Computed values

| Compound | Space group | Case | Functional | Volume per atom [Å³ per atom] | measured |
|---|---|---|---|---|---|
| TiSi3C4 | P3m1 | - | SevenNet-0 (machine-learned potential) | 11.1 | - |
| α-WP2 | - | ε_[010] = +1.6%, uniaxial | PET-OMat-S (machine-learned potential) | 15.1 | unstrained WP2 (C2/m): volume = 14.60 Å³/atom (diffraction) |
| GeSi2O6 | C2 | - | rVV10 | 13.0 | - |
| Mg4CuS5 | I4/mmm | - | DFT-PBEsol | 16.7 | - |
| SnO2 | P42/nmc | - | DFT-PBE | 12.2 | SnO2 (P42/mnm): volume = 11.91 Å³/atom (diffraction) |
| beta-tin-type InSb | - | - | PET-MAD-S 1.6 (machine-learned potential) | 27.5 | InSb (F-43m): volume = 34.12 Å³/atom (diffraction) |
| PbZnSe2 | P-6m2 | - | rev-vdW-DF2 | 31.1 | - |
| SrPtSb | P-6m2 | biaxial ε_∥ = -0.75%, (0001) plane | DFT-PBE | 27.5 | - |
| HfSiC2 | P63mc | P3m1 chemical order, 50% hetero-pairs | optB88-vdW | 13.1 | - |
| MgCo6Ge3Si3 | P-6m2 | at p = 1.5 GPa | DFT-PBE | 12.5 | - |
| CsH2PO4 | P21/m | ε_[001] = -3%, uniaxial | DFT (r2SCAN) | 14.3 | unstrained CsH2PO4 (P21/m): volume = 14.67 Å³/atom (diffraction) |
| Ba2LuTaO6 | Fm-3m | - | DFT-PBEsol | 14.6 | - |
| ordered GaP0.8As0.2 | R3m | ε_[1-100] = +1.6%, uniaxial | SevenNet-l3i5 (machine-learned potential) | 21.5 | - |
| Pb2SbTaO6 | P4/mmm | at 8 GPa | DFT-PBE | 13.9 | - |
| CoAg | R-3m | - | DFT-PBEsol | 13.7 | - |
| ordered Sc0.5Al0.5N | P3m1 | - | DFT (r2SCAN) | 12.4 | - |
| paraelectric LiNbO3 | - | - | DFT-PBE | 10.9 | volume = 10.29 Å³/atom (diffraction) |
| SrI2 | Pnma | ε_[100] = +1.5%, uniaxial | DFT-PBE | 45.3 | unstrained SrI2 (Pnma): volume = 42.38 Å³/atom (diffraction) |
| AlCu | P-6m2 | +2.4% biaxial strain in the (0001) plane | PBEsol+D3(BJ)-ATM | 13.2 | unstrained AlCu (C2/m): volume = 14.03 Å³/atom (diffraction) |
| In5GaP6 | P3m1 | +0.75% uniaxial strain along [0001] | DFT-PBEsol | 24.6 | - |
| ordered Hf0.75Zr0.25N | C2/m | ε_[010] = -1.5%, uniaxial | PET-OMat-S (machine-learned potential) | 11.7 | - |
| SbAuPdSn | P3m1 | - | DFT-PBEsol | 21.3 | - |
| bcc Nb | - | - | DFT (LDA) | 17.1 | volume = 18.56 Å³/atom (diffraction) |
| ordered In0.5Ga0.5Se0.5Te0.5 | P42/mcm | - | DFT-PBEsol | 26.3 | - |